Simulation summary

Ba₂BiInSe₅ (Cmc2₁)
functional: MS2
average volume per atom: 30.6 A^3/atom
observed: volume = 30.29 Å³/atom (293 K, diffraction)

Cs₂Ag₂TiS₄ (P4₂/mcm)
functional: r²SCAN0
unit cell dimension a: 6.081 angstrom
cell parameter along the c axis: 13.741 angstrom
observed: a = 6.024, c = 13.566 Å (153 K, X-ray diffraction)

rock-salt HfC (Fm3̄m)
functional: HSEsol
average volume per atom: 12.3 A^3/atom

chalcocyanite (CuSO₄), on the r2SCAN structure
functional: HSE06
remark: on the structure from r²SCAN
high-frequency relative permittivity: 3.00

K₃NaSn₃Se₈ (P4/nbm)
functional: HSE06+D3
calculated band-gap energy: 2.40 eV
observed: K3NaSn3Se8 (tetragonal): band gap = 2.2 eV

GGG (Gd₃Ga₅O₁₂)
functional: r²SCAN0
remark: in its own antiferromagnetic order
net spin moment: 0.00 μ_B/atom

hausmannite (Mn₃O₄)
functional: vdW-DF2
remark: in its own antiferromagnetic order
net spin moment: 0.00 μ_B/atom
observed: saturation moment per atom = 0.264 μB (body-centred tetragonal, 0 K)

HgCdSBr (Cmmm)
functional: optB88-vdW
formation energy per atom: -0.28 eV atom⁻¹